DFT results

We ran r2SCAN meta-GGA on BaO3 (space group P-421m) and found that its formation energy is -1.45 eV/atom. We ran r2SCAN meta-GGA on Si$_{3}$N$_{4}$ (silicon nitride) (space group #12) and found that its atomic volume is 12.1 A^3/atom. When Si3N4 (P63/m) is measured, the volume is 10.39 Å³/atom (150 K, diffraction). When V3Te (space group Pm-3n) is calculated with r2SCAN meta-GGA, the atomic volume is 14.6 A^3/atom. When Y$_{3}$AlO$_{6}$ (yttrium aluminum oxide) (space group #36) is calculated with HSE06 hybrid DFT, the net spin moment is 0.00 μB per atom. When NdNiAl intermetallic (space group #189) is calculated with r2SCAN meta-GGA, the bulk modulus B$_{0}$ is 88 GPa. We ran r2SCAN meta-GGA on HoWO$_{4}$Cl(20$\bar{1}$) (space group #12) and found that its surface energy σ is 0.48 J/m2. When Cu$_{2}$HgSiSe$_{4}$ (space group #121) is calculated with r2SCAN meta-GGA, the atomic volume is 22.5 A^3/atom. We ran r2SCAN meta-GGA on the (100) face of ZrSi (zirconium monosilicide) (space group #198) and found that its surface energy σ is 0.49 J/m2. When Ti$_{2}$MoTc$_{2}$Co intermetallic (space group #164) is calculated with r2SCAN meta-GGA, the shear modulus is 104 GPa and the tensile modulus is 269 GPa. We ran r2SCAN+rVV10 on NH$_{4}$KC$_{2}$O$_{4}$·H$_{2}$O (space group #2) and found that its shear modulus is 8 GPa and its tensile modulus is 22 GPa. We ran r2SCAN+rVV10 on ordered Mg$_{0.75}$Zn$_{0.25}$Se (space group #31) and found that its bulk modulus B$_{0}$ is 54 GPa. When BaPbTi$_{2}$O$_{6}$ (barium lead titanium oxide) (space group #107) is calculated with G0W0@r2SCAN, before the exciton, the computed G₀W₀ quasiparticle gap (excitonic effects neglected) is 3.72 eV. When Be3B2N4 (space group P63mc) is calculated with r2SCAN meta-GGA, the net spin moment is 0.00 μB per atom. We ran r2SCAN meta-GGA on Ca$_{4}$SnTe$_{5}$ (calcium tin telluride) (space group #11) and found that its atomic volume is 35.1 A^3/atom. We ran HSE06 hybrid DFT on α-BaCu$_{2}$S$_{2}$ and found that its computed bandgap energy is 2.07 eV. As measured, it has a band gap of 2.3 eV (α). We ran the study of doping limits (r2SCAN, against HSE06's band edges) on NaCdInI$_{3}$Br (space group #62) and found that its n-type doping limit below the CBM is 0.92 eV. We ran r2SCAN meta-GGA on LuAlO$_{3}$ (LuAP) (space group #11) and found that its computed bandgap energy is 4.87 eV. When ordered La$_{2}$SiTe$_{0.5}$S$_{0.5}$ (space group #166) is calculated with r2SCAN+rVV10, the formation energy is -1.47 eV/atom. When LiZr3Pd2N (space group Fd-3m) is calculated with a learned potential, on slabs that it relaxed and DFT didn't, the mean surface energy γ of the equilibrium morphology (slabs relaxed by ML force field, not by DFT) is 1.74 J/m2, the area fraction of the dominant facet family in the Wulff shape (MLIP-relaxed slabs, no DFT relaxation) is 69 %, the equilibrium crystal shape (ECS) flatness (slabs relaxed by ML potential, not DFT) is 1, the equilibrium morphology elongation (slabs optimised with an ML potential, not with DFT) is 1 and the sphericity of the equilibrium crystal shape from slabs relaxed with a machine-learning potential rather than DFT is 0.93. When Sn$_{4}$Os$_{3}$O$_{14}$ (tin osmium oxide) (space group #65) is calculated with r2SCAN meta-GGA, the net spin moment is 0.01 μB per atom. When A15 niobium-germanium(210) is calculated with r2SCAN+rVV10, the surface energy σ is 2.39 J/m2. When TaMoSn (space group P4/nmm) is calculated with r2SCAN meta-GGA, the crystallographic density D$_{x}$ is 11.71 g/cm³, the cohesive energy is 5.49 eV/atom and the electronic DOS g(E$_{F}$) is 0.554 per eV per atom. We ran r2SCAN meta-GGA on Cs$_{6}$Cu$_{12}$ScTi$_{2}$Mo$_{2}$ReTe$_{8}$Se$_{12}$S$_{4}$(001) (space group #6) and found that its surface energy σ is 0.12 J/m2. When Cs$_{11}$LiPd$_{6}$I$_{12}$Cl$_{24}$ (space group #1) is calculated with HSEsol, the formation energy is -1.22 eV/atom. We ran r2SCAN meta-GGA on a helium interstitial (He$_{i}$) in Al$_{13}$O$_{20}$ (aluminum oxide) (space group #12) and found that its He–host binding energy for a single guest atom is -0.45 eV, its ΔV$_{rel}$(He_i) is 2.3 Å3 and its M$_{tot}$(host cell + one He atom) − M$_{tot}$(host cell) is 0.00 μ_B. When NaSn2(PO4)3 (space group R-3) is calculated with r2SCAN meta-GGA, the self-trapped hole (STH) binding energy is 0.99 eV, the position of the hole polaron level relative to the valence band edge is 2.40 eV and the STH level depth on oxygen is 2.40 eV. We ran r2SCAN meta-GGA on Ag$_{2}$AlTe$_{3}$ (silver aluminum telluride) (space group #9) and found that its shear modulus is 9 GPa and its tensile modulus is 25 GPa. When B$_{5}$CN$_{4}$ (space group #51) is calculated with r2SCAN meta-GGA, the crystallographic density D$_{x}$ is 3.36 g/cm³, the energy relative to competing phases is 133 meV atom⁻¹, the cohesive energy is 6.76 eV/atom and the electronic DOS g(E$_{F}$) is 0.03 per eV per atom. When CrTi23O48 (space group Pmmm) is calculated with r2SCAN+U, the net spin moment is 0.00 μB per atom. When ordered Cd$_{1.5}$Zn$_{3.5}$Cl$_{8}$ (space group #11) is calculated with DD-r2SCANH with spin-orbit coupling, the computed bandgap energy is 3.85 eV. When Zn$_{3}$Al$_{5}$Re$_{4}$O$_{11}$N$_{5}$ (space group #160) is calculated with r2SCAN meta-GGA, the net spin moment is 0.00 μB per atom. We ran r2SCAN+rVV10 on BaTiN2 (space group Pbca, no. 61) and found that its bulk modulus B$_{0}$ is 80 GPa.